First-principles data

formula & symmetry & theory & result & experiment \\
\hline
MgRuB & P6$_{2}$22 & DFT (r2SCAN) & E$_{f}$ -0.18 eV atom⁻¹ & - \\
La3Te4 & I-43d & PBEsol, quasi-harmonic to first order & linear thermal expansivity α averaged from 300 K to 1000 K using the PBEsol functional 15.7 ×10⁻⁶ K⁻¹; PBEsol coefficient of linear thermal expansion (CLTE) at 300 K, averaged over the three axes 15.2 ×10⁻⁶ K⁻¹; mode-averaged Grüneisen parameter at 300 K calculated with the PBEsol functional 1.96; (∂P/∂T)_V at 300 K from PBEsol 2.63 MPa/K & Grüneisen parameter 1.76 (295 K, experimental thermodynamic value from Delaire et al. 2009) \\
La3Al11 & Immm & r2SCAN+rVV10 & mass density 4.06 g/cm3; E$_{compound}$ − E$_{competing}$ phases -6 meV per atom; atomization energy per atom 4.26 eV atom⁻¹; DOS at E$_{F}$ 0.25 per eV per atom & - \\
BiAlB$_{2}$O$_{6}$ & R-3, rhombohedral & DFT (r2SCAN) & magnetization M 0.00 μ_B/atom & - \\
ZrCuSn$_{2}$ & P4/nmm & DFT (r2SCAN) & volume per atom 20.1 Å³ per atom & - \\
LiZr$_{3}$P$_{4}$ & Pm$\bar{3}$m & isotropic Eliashberg theory in PBEsol & isotropic Eliashberg T$_{c}$ 0.6 K & - \\
SrLa4Cd2 & I4/mmm & DFT-PBEsol & Allen–Dynes logarithmic average frequency 6.2 meV; clean-limit London penetration depth 89 nm; clean-limit coherence length 35 nm; spread of SC gap Δ(k) over the FS 48 %; λ⟨ω²⟩ 59 meV² & - \\
Rb$_{3}$NbTe$_{4}$ & Cmc2$_{1}$ & r2SCAN+rVV10 & mass density 4.24 g/cm3; E$_{compound}$ − E$_{competing}$ phases 29 meV per atom; atomization energy per atom 3.37 eV atom⁻¹ & - \\
Cd$_{3}$PCl$_{3}$ & P$\bar{3}$m1 & r2SCAN+rVV10 & E$_{f}$ -0.97 eV atom⁻¹ & - \\
NaLa$_{3}$Zn$_{4}$I$_{2}$ & R$\bar{3}$m & DFT (r2SCAN) & volume per atom 28.4 Å³ per atom & - \\
CO$_{2}$ phase I & - & DFT (r2SCAN) & magnetization M 0.00 μ_B/atom & - \\
Ta4Ni3CuSi4 & Pm & DFT (r2SCAN) & elastic shear modulus 110 GPa; E 284 GPa & - \\
BiScB$_{2}$S$_{6}$ & R$\bar{3}$ & r2SCAN+rVV10 & lowest optical phonon frequency at Γ 50 cm-1; highest Γ-point phonon frequency including LO–TO splitting 865 cm-1 & - \\
SrCdZnP$_{2}$ & P2$_{1}$/m & DFT (r2SCAN) & magnetization M 0.00 μ_B/atom & - \\
RbBaInI$_{4}$ & I2$_{1}$2$_{1}$2$_{1}$ & G0W0@r2SCAN (with r2SCAN's spin-orbit coupling added) & computed minimum direct band gap (G0W0+SOC) 4.73 eV; lowest direct bandgap relative to the fundamental bandgap (one-shot GW with spin-orbit interaction) 0.27 eV & - \\
CsTlPo$_{4}$ & P4/mmm & r2SCAN+rVV10 & mass density 7.49 g/cm3; E$_{compound}$ − E$_{competing}$ phases 49 meV per atom; atomization energy per atom 2.53 eV atom⁻¹; DOS at E$_{F}$ 0.34 per eV per atom & - \\
AgICl2 & C2/m & r2SCAN+D4 & mass density 4.59 g/cm3; E$_{compound}$ − E$_{competing}$ phases 26 meV per atom & - \\
PbFCl-type CaBrF & - & hybrid DFT (HSE06) & computed band gap 6.49 eV & - \\
Ce5Ru3Al2 & I213 & DFT (r2SCAN) & volume per atom 22.6 Å³ per atom & - \\
Sr$_{2}$(TeO$_{3}$)Br$_{2}$ & P1 & DFT (r2SCAN) & electronic dielectric permittivity ε$_{el}$ (r2SCAN meta-GGA) 3.12 & - \\
Zn3WN4 & I-42m & DFT (LDA) & E$_{f}$ -0.48 eV atom⁻¹ & - \\
TbPd2In & Fm-3m & DFT (r2SCAN) & E$_{f}$ -0.88 eV atom⁻¹ & - \\
HfTi2Se3S3 & R3 & r2SCAN+D4 & E$_{f}$ -1.49 eV atom⁻¹ & - \\
GaAlN$_{2}$ & P3m1 & hybrid DFT (HSE06) & computed min. direct gap 4.21 eV & - \\